DFT results

AlCdH$_{5}$ (space group Immm); HSE12; calculated smallest direct gap: 2.128 eV
B$_{2}$Ru$_{3}$Yb (space group P6/mmm); r2SCAN-L; formation energy: -0.39 eV/atom
Ru2CoPt4Ag (space group P4/mmm, tetragonal); PBEsol; formation energy: 0.16 eV/atom
PbSe$_{3}$SnZn (space group P3m1); TASK; hole mass (harmonic mean over directions): 0.646 m_e
H$_{2}$O$_{3}$V (space group C2/c), FM; MGGAC; magnetic moment: 0.17 μB/atom
Cr$_{3}$Te$_{4}$ (space group R$\bar{3}$); PET-OMat-S (machine-learned potential); bulk modulus: 40 GPa [experimental value: Cr3Te4 (C2/m): bulk modulus 43 GPa (powder, synchrotron XRD in diamond anvil cell to 30 GPa)]
2H-cuprous aluminate (space group P6$_{3}$/mmc), uniaxial [11$\bar{2}$0] strain of +2.4%; HSE06; volume: 10.1 Å³/atom [experimental value: unstrained CuAlO2 (P63/mmc): volume 9.99 Å³/atom (diffraction)]
Au$_{4}$Cr (space group C2/m); PBEsol; lattice constant a: 9.054 Å; lattice constant b: 3.977 Å; lattice constant c: 6.399 Å; density: 16.97 g/cm³; mean distance to the nearest neighbour: 2.815 Å; β of the conventional cell: 134.5 °